DyNi2P2 (I4/mmm) by HISS -> theoretical energy gap 0.00 eV
CsHg2TlTe2Se2 (C2) by r2SCAN -> theoretical energy gap 1.51 eV
Y3NiIn2Ga3 (P-62m) by r2SCAN+rVV10 -> theoretical energy gap 0.00 eV
CuAgZnSiTe4 (C2) by HSE06 -> theoretical energy gap 0.99 eV
SrCuSF (P4/nmm), (100) surface, film thickness 5.8 Å by r2SCAN+D4 -> theoretical energy gap 1.00 eV [observed: bulk SrCuSF (P4/nmm): band gap 3.1 eV]
HfTiO4 (I41md) by HSE06 -> theoretical energy gap 4.02 eV [observed: HfTiO4 (orthorhombic, Pbcn): optical gap 3.42 eV (film, annealed, indirect allowed transition, XPS Hf:Ti 0.38:0.62, optical absorption)]
Pt2PdTe6 (P-31m), (11-20) surface, film thickness 10.5 Å by TM -> theoretical energy gap 0.00 eV
TiVO3 (R3c) by r2SCAN (remark: not the ground state; doubtful: the gap is so narrow that the bands may be crossed or inverted) -> theoretical energy gap 0.10 eV
NbV3Au2 (Amm2) by r2SCAN -> theoretical energy gap 0.00 eV
Cu2InSeS2 (Cc), (010) surface, 17.4 Å film by HSE06 -> theoretical energy gap 0.00 eV
AgPd2Bi (P4/mmm) by MS0 -> theoretical energy gap 0.00 eV
TiBr2 (C2/m), ultrathin sheet, 2-layer-thick film by rev-vdW-DF2 -> theoretical energy gap 0.20 eV
NiIn6Bi2 (P-62m) by HSE06 -> theoretical energy gap 0.00 eV
SrMg2AuGa (I4mm) by HSE06 -> theoretical energy gap 0.00 eV
CaZr5N6 (C2/m), (010) surface, film thickness 14.6 Å by PBEsol -> theoretical energy gap 0.00 eV
Ta2W3Mo2, (10-11) film, about 11 Å thick (on the ordered crystal's own axes), with Nb for the outermost Ta by r2SCAN -> theoretical energy gap 0.00 eV
In3Ga2AsSb4 (Imm2), (100) surface, film thickness 8.9 Å by HSE06 -> theoretical energy gap 1.08 eV
RuAsS (P21) by WC -> theoretical energy gap 1.04 eV [observed: RuAsS (arsenopyrite type, P21/c): optical gap 1.2 eV (298 K, approximate, diffuse reflectance)]
GdCo2B2, (101) slab, ca. 10 Å thick, outermost cobalt exchanged for iridium by HSE06 -> theoretical energy gap 0.00 eV
Rb2PtH6 (Fm-3m), (110) surface, 11.9 Å film by PBEsol -> theoretical energy gap 3.87 eV
BiSb5SeTe8 (Cm), sheet, 2 layers by PBEsol+D3(BJ) -> theoretical energy gap 0.41 eV
Zr3S2Se3Te (Cm), ultrathin sheet, 1-layer-thick film by rVV10 (remark: doubtful: the gap is so narrow that the bands may be crossed or inverted) -> theoretical energy gap 0.07 eV
FeCo6Pd (P3m1), (11-20) surface, 5.0 Å film by HSE06 -> theoretical energy gap 0.00 eV
Y6PtZn5 (Cmmm), (010) surface, 7.4 Å film by HSE12s -> theoretical energy gap 0.00 eV